Calculated properties

[r²SCAN] ordered Sr0.5Ca0.5S2 (P2/c): formation energy = -1.6 eV per atom
[PET-MAD-S 1.6 (machine-learned potential)] AlPd8 (I4/mmm): shear modulus (Hill average) = 43.85 GPa, Young's modulus (Hill average) = 121.2 GPa, elastic constant C11 = 253.4 GPa, elastic constant C12 = 104.2 GPa, elastic constant C13 = 155.8 GPa, elastic constant C33 = 200.3 GPa
[MACE-MPA-0 (machine-learned potential)] Ga4Mg (I4/m): volume = 19 Å³ per atom
[GGA-PBEsol] CuCs5O2Te (P4/mmm): volume = 36 Å³ per atom
[SevenNet-0 (machine-learned potential)] Ag3Zn2Mg3 (P-62m): formation energy = -0.1 eV per atom
[WC] Al2Ni3PdTi2 (P-4m2): formation energy = -0.7 eV per atom
[DFT-LDA] FeCaSrBaSe6 (F-43m): magnetic moment = 0.3 μB per atom
[PET-OMat-S (machine-learned potential)] V6Zn2C (I4/mmm): lowest optical phonon at the zone centre (negative if imaginary) = 74.32 cm⁻¹
[MACE-MPA-0 (machine-learned potential)] BaO3 (Aea2), at 5 GPa (remark: doubtful: it relaxed to a cell whose proportions differ from the given one's by over 8%): volume = 16 Å³ per atom
[r2SCAN+D3(BJ)] wolframite-type MoMgO4, at 4 GPa (remark: without LO-TO splitting): highest zone-center phonon = 925 cm⁻¹
[GGA-PBEsol] TeO2 (Fdd2), +1% axial strain in the [010] direction (remark: doubtful: it relaxed to a cell whose proportions differ from the given one's by over 8%): volume = 15 Å³ per atom; vs experiment: unstrained TeO2 (P41212): volume = 14.70 Å³/atom (diffraction)
[HSE] TlBiF6 (R-3): volume = 21 Å³ per atom
[PET-OMat-S (machine-learned potential)] PdNb (P4/nmm): volume = 17 Å³ per atom
[SOGGA11] ordered Sr0.5Ca0.5O (I41/amd): hole mass (harmonic mean over directions) = 0.947 m_e, shear modulus (Hill average) = 52.67 GPa, Young's modulus (Hill average) = 128.0 GPa, elastic constant C11 = 134.1 GPa, elastic constant C12 = 42.13 GPa
[GGA-PBEsol] ordered Y2NBr2.5Cl0.5 (Cm): static dielectric constant = 8
[MACE-MPA-0 (machine-learned potential)] AgIrSc2 (P4/mmm): lowest optical phonon at the zone centre (negative if imaginary) = 62.28 cm⁻¹
[optB88-vdW] SnSSe (P63mc): volume = 25 Å³ per atom
[PET-OMat-S (machine-learned potential)] SrEuCu2As2 (P-3m1): formation energy = -0.8 eV per atom
[SCAN] NbSiC2 (P63mc): density of states within about 0.2 eV of the Fermi level = 0.413 states/eV per atom
[DFT-LDA] AgRb3I2 (Immm) (remark: without LO-TO splitting): highest zone-center phonon = 94 cm⁻¹
[r²SCAN] GaIrRuHf (F-43m), with the lattice vectors of TiRuIrGa: calculated band gap = 0.0 eV
[r²SCAN] ordered Cd0.5Hg0.5Se0.5S0.25Te0.25 (Pm): volume = 30 Å³ per atom
[HSE] VS (P-6m2) (remark: doubtful: it includes the strain energy of another functional's geometry): formation energy = -1.0 eV per atom; vs experiment: VS (phase not stated): formation enthalpy = -188 kJ/mol (298 K)
[HSE] InNbTiHf (P4mm): density of states within about 0.2 eV of the Fermi level = 0.654 states/eV per atom, mean Fermi velocity = 4.506 10⁵ m/s, shear modulus (Hill average) = 55.11 GPa, Young's modulus (Hill average) = 142.9 GPa, elastic constant C11 = 167.1 GPa, elastic constant C12 = 103.2 GPa
[GGA-PBEsol] Au3KCs2Br6 (C2/m): mean distance from K to its 6 nearest neighbours = 3.318 Å, mean distance from Cs to its 6 nearest neighbours = 3.615 Å
[PBEsol+DMFT] AlPdRuMn (F-43m) (remark: not the ground state): calculated band gap = 0.0 eV
[GGA-PBEsol] ZnPt2B (Imma): volume = 14 Å³ per atom
[vdW-DF-cx] ordered Ir2NiAl0.5In2.5 (I4/mmm): volume = 16 Å³ per atom
[r2SCAN+rVV10] InScS2 (P63/mmc), -1.5% biaxial strain parallel to (0001): calculated smallest direct gap = 1.703 eV
[r²SCAN] Be5CdS5Se (P3m1): volume = 16 Å³ per atom
[MACE-MPA-0 (machine-learned potential)] PtSn3S7Te (R3m) (remark: without LO-TO splitting): highest zone-center phonon = 328 cm⁻¹
[r²SCAN] Pr2AlNiO6 (R-3) (remark: doubtful: the cell and its end members may not have kept one structure): energy of mixing from PrNiO3 and PrAlO3 in the R-3c structure = 28.99 meV/atom